Simulation summary

We ran PBEsol on V_F^0 in LiF (lithium fluoride) (54-site supercell) and found that its total spin moment ms of the cell is 1 μ_B and its largest on-site spin moment is 0.035 μ_B.
We ran PBEsol on VTiGe2Si2 (space group F222) and found that its cell parameter a is 4.767 Å, its cell parameter along the b axis is 8.232 Å, its c-axis lattice parameter is 8.534 Å, its calculated density is 5.955 g/cm³, its average nearest-neighbor distance ⟨dNN⟩ is 2.533 Å and its avg. distance from V to its 10 NNs is 2.667 Å.
When the (11-20) surface of trigonal BaSi2 (space group P-3m1) (12.2 Å film) is calculated with RPBE, the work function φ is 2.87 eV.
When MoWSi4 (space group C2/m) is calculated with WC, the electronic DOS in a window of about ±0.4 eV centered on the Fermi energy is 0.119 states/eV per atom.
When Hf2GeSiO8 (space group I-4) is calculated with PBEsol, the calculated density is 8.184 g/cm³, the average nearest-neighbor distance ⟨dNN⟩ is 1.786 Å, the cell parameter a is 4.779 Å, the c-axis lattice parameter is 10.41 Å and the avg. distance from Hf to its 8 NNs is 2.178 Å.
We ran r2SCAN on V_Se^0 in a sheet of GeAsSe (24-site supercell) (remark: doubtful) and found that its IP is 5.87 eV.
When AuPd3Ca2Si4 (space group C222) is calculated with PET-MAD-S 1.6 (machine-learned potential), the aggregate shear-wave velocity VS is 2.534 km s⁻¹ and the θD from the mean sound velocity is 324.1 K.
We ran HSE06@PBE on a (001)-oriented rutile stannic oxide surface (space group P42/mnm) (slab thickness = 8.0 Å) and found that its IP is 7.86 eV. As measured, SnO2 (rutile, P42/mnm) has an ionisation energy of 8.5 eV.
When a (010)-oriented ZrHfSi2 surface (space group P21/m) (slab thickness = 3.8 Å) is calculated with PET-OMat-S (machine-learned potential), the surface energy σ is 1.87 J/m².
When CaCu5-type LaCu5 (space group P6/mmm) is calculated with PBE, the electronic DOS in a window of about ±0.4 eV centered on the Fermi energy is 0.610 states/eV per atom.
When Al3In2As5 (space group Imm2) is calculated with PET-OMAD-S+D3(BJ) (machine-learned potential), the formation enthalpy is -0.26 eV/atom.
We ran PET-OMAD-S (machine-learned potential) on In2PSb (space group P3m1) and found that its compression modulus is 50 GPa.
When a slab model of the (100) surface of CoMnF4 (thickness ≈ 10 Å, indexed as {110} in the underlying tetragonal cell, Cl substituted for the outermost F) is calculated with PBE+U, the EA is 4.50 eV.
When a neutral Si vacancy in Ge2SiN4 (space group Cc) (28-atom cell) is calculated with r2SCAN, the computed largest energy gap near the Fermi level is 1.536 eV and the computed highest occupied to lowest unoccupied eigenvalue gap is 0.652 eV.
We ran PBEsol on a (010)-oriented Zn2CdSSe2 surface (space group Cm) (slab thickness = 8.1 Å) and found that its EA is 4.13 eV.
We ran PBE on InMo6As (space group Pm-3) and found that its cell parameter a is 5.040 Å.